First-principles data

[r2SCAN+rVV10] Cs6HgTe4 (P6_3mc): volume per atom = 48.7 Å³/atom
[r2SCAN meta-GGA] PbP (R3m): volume per atom = 28.9 Å³/atom
[r2SCAN meta-GGA] AgPbMgF5 (Pm): volume per atom = 14.6 Å³/atom
[r2SCAN meta-GGA] BaYCuAs2 (R3m): volume per atom = 25.1 Å³/atom
[r2SCAN meta-GGA] ThSe (P63/mmc): volume per atom = 26.7 Å³/atom [experiment: ThSe (Fm-3m): volume 25.19 Å³/atom (diffraction)]
[r2SCAN meta-GGA] Pd3SnPo (P-6m2): volume per atom = 20.1 Å³/atom
[r2SCAN meta-GGA] PaPS (Pca2_1): volume per atom = 23.4 Å³/atom
[r2SCAN+rVV10] Nb2CI2 (P-3m1): volume per atom = 21.3 Å³/atom